Computed values

- Sc<sub>2</sub>In<sub>2</sub>Al<sub>3</sub>N<sub>7</sub> (space group R3m, No. 160), -2% biaxial strain in the (0001) plane: r²SCAN hole mass (harmonic mean over directions) 0.633 m_e, energy relative to the unstrained cell 15.20 meV/atom, mean in-plane stress, positive in tension -11.75 GPa
- GeSi<sub>3</sub>C<sub>3</sub>Sn (space group P3m1, No. 156), -0.8% uniaxial strain along [11-20]: GFN1-xTB (tight binding) volume 14 Å³ per atom
- Cd3Mg2S4Se (space group R3m): PET-OMat-S (machine-learned potential) elastic constant C44 15.43 GPa, Poisson's ratio (Hill average) 0.346, longitudinal speed of sound in a polycrystal 4.432 km/s, transverse speed of sound in a polycrystal 2.149 km/s, elastic Debye temperature 243.8 K
- ordered Hf<sub>0.5</sub>Zr<sub>0.5</sub>SSe, 2D slab: WC electron affinity 5.5 eV
- 2H-zinc selenide: GW (G₀W₀@PBEsol) calculated band gap 2.4 eV [lab value: band gap 2.8 eV (wurtzite, 300 K, direct)]
- ordered CoGe<sub>0.5</sub>Si<sub>0.5</sub> (space group P2<sub>1</sub>, No. 4), +1.5% shear strain between [001] and [010]: PBEsol mean distance to the nearest neighbour 2.319 Å, shortest distance from Si to its first shell of neighbours 2.295 Å, longest distance from Si to its first shell of neighbours 2.822 Å
- Ag<sub>4</sub>CuNiIn<sub>2</sub> (space group Pmm2, No. 25): MACE-MPA-0 (machine-learned potential) bulk modulus 89 GPa
- ordered BaCd<sub>0.5</sub>Hg<sub>0.5</sub>Se<sub>2</sub> (space group Pmn2<sub>1</sub>, No. 31): PBEsol energy of formation -1.2 eV per atom
- AuTeI (space group P2<sub>1</sub>/c, No. 14), -3% biaxial strain in the (010) plane: PBE+D3(BJ) volume 31 Å³ per atom [lab value: unstrained AuTeI (P21/c): volume 32.36 Å³/atom (diffraction)]
- pyrite-type RuS2 (space group Pa-3), +0.75% biaxial strain in the (001) plane: LDA calculated smallest direct gap 0.907 eV [lab value: unstrained RuS2 (Pa-3): smallest direct gap 1.85 eV]
- 3C-silicon carbide, -2.4% uniaxial strain along [001]: PBEsol hole mass (harmonic mean over directions) 0.514 m_e, energy relative to the unstrained cell 5.818 meV/atom, uniaxial stress, positive in tension -7.286 GPa [lab value: unstrained SiC (3C, F-43m): hole mass 0.45 m_e]
- gallium nitride, 2D slab: PBEsol electron affinity 3.1 eV
- BeCd<sub>2</sub>HgSe<sub>4</sub> (space group Pm, No. 6): revPBE (remark: doubtful; without LO-TO splitting) top optical phonon 560 cm⁻¹
- ordered Hf<sub>0.75</sub>Zr<sub>0.25</sub>S<sub>2</sub> (space group P-4m2, No. 115): vdW-DF-cx mean electron mass 0.48 electron masses
- CuAl2SnO6 (space group P-3m1): PBE+D3(BJ) net moment 0.1 μB per atom
- ordered Ge<sub>0.125</sub>Si<sub>0.875</sub> (space group I-42m, No. 121), -1.5% biaxial strain in the (001) plane: PBE strain normal to the (001) plane 1.107 %
- magnesium germanium nitride (space group R-3m, No. 166): PBE volume 10 Å³ per atom
- CeAuSb2 (space group P4/nmm): PBEsol largest spin moment on one atom 0.465 μB [lab value: ordered moment 1.8 μB (single crystal, for Ce, 2 K, neutron diffraction)]
- SnSi3Ge4 (space group Amm2), +2.4% biaxial strain in the (010) plane: PBE energy relative to the unstrained cell 11.93 meV/atom, mean in-plane stress, positive in tension 3.203 GPa
- copper(I) bromide, 2D slab: PBE electron affinity 3.5 eV
- FeCoPd2 (space group Fm-3m): PBEsol density of states within about 0.2 eV of the Fermi level 1.571 states/eV per atom, mean Fermi velocity 2.157 10⁵ m/s, spin polarisation near the Fermi level -87.15 %, largest spin moment on one atom 3.067 μB
- Al2NP (space group P-3m1): LDA density of states within about 0.2 eV of the Fermi level 0.289 states/eV per atom, mean Fermi velocity 10.13 10⁵ m/s
- La<sub>6</sub>AlSn (space group P4/mmm, No. 123): PBE volume 32 Å³ per atom
- PbGeCTe, 2D slab, -1% biaxial strain in its plane: PBE energy relative to the unstrained cell 3.700 meV/atom, mean in-plane stress, positive in tension -2.474 N/m